Calculated properties

## cubic CdTe (space group No. 216), P interstitial
r²SCAN, against HSE06's band edges results
defect donor level below the conduction band edge: 0.97 eV
acceptor ionisation energy (EA − EV): 1.13 eV
trap depth of the deepest defect level, relative to the nearest band edge: 0.55 eV

## double perovskite La2MgTiO6
r²SCAN+rVV10 results
V/N: 12.1 Å³ per atom
experiment: volume 12.10 Å³/atom (diffraction)